First-principles data

ZrNiCuAl (F-43m) / MACE-MPA-0 (machine-learned potential) / volume 14.8 Å³ per atom
RbKTeSe (P3m1) / LDA / volume 36.3 Å³ per atom
GeSiSn (P-3m1) / AM05 / volume 25.7 Å³ per atom
CdHg6Te7 (R3m) / PBEsol / volume 34.4 Å³ per atom
InAl2NP2 (I-4m2) / MACE-MPA-0 (machine-learned potential) / volume 18.1 Å³ per atom
S2Te2TiV (P-6m2) / r2SCAN+rVV10 / volume 22.4 Å³ per atom
ZrTe (Fm-3m) / r2SCAN / volume 25.3 Å³ per atom; vs experiment: ZrTe (P-6m2): volume 23.68 Å³/atom (diffraction)
intermetallic CaHfCu2 (P4/mmm) / r2SCAN+rVV10 / volume 18.9 Å³ per atom
Zn2SeTe (P-4m2) / PBEsol / volume 25.1 Å³ per atom
PtSSe3Ti (P3m1) / LDA / volume 19.6 Å³ per atom
Na2LiSbSe4 (I-4) / LDA (remark: doubtful: it relaxed to a cell whose proportions differ from the given one's by over 8%) / volume 25.8 Å³ per atom
ZnCdSSe (Pmm2) / r2SCAN / volume 24.0 Å³ per atom
fluorite-type platinum dialuminide (Fm-3m), [111] axis strained uniaxially by -1.2% / MS1 / volume 17.1 Å³ per atom; vs experiment: unstrained PtAl2 (Fm-3m): volume 17.20 Å³/atom (diffraction)
magnesium zinc oxide (MgZn2O3) (P6_3mc) / rigid-ion Morse (force field) / volume 11.8 Å³ per atom
lutetium zirconium nitride (Lu2ZrN3) (P-3m1) / PBEsol / volume 12.5 Å³ per atom
InGa5Sb6 (P-4m2) / PBEsol / volume 29.5 Å³ per atom
Ge2SeTe (R3m), biaxial ε_∥ = +1%, (0001) plane / r2SCAN+rVV10 / volume 27.0 Å³ per atom
Ru2Cu (P63/mmc) / AM05 / volume 12.9 Å³ per atom
SnCu (P6/mmm) / PBEsol / volume 18.8 Å³ per atom; vs experiment: SnCu (P63/mmc): volume 19.33 Å³/atom (diffraction)
intermetallic TiAl2 (P2/m) / GAM / volume 15.7 Å³ per atom; vs experiment: TiAl2 (Cmmm): volume 16.09 Å³/atom (diffraction)
PbSiO4 (P2221) / AM05 / volume 18.6 Å³ per atom
Ag2C3CuN3S3 (Cm) / r2SCAN / volume 20.5 Å³ per atom
platinum silicide (PtSi2) (Fm-3m) / LDA / volume 15.7 Å³ per atom
molybdenum silicide (Mo2Si) (P-31m) / PBEsol / volume 17.3 Å³ per atom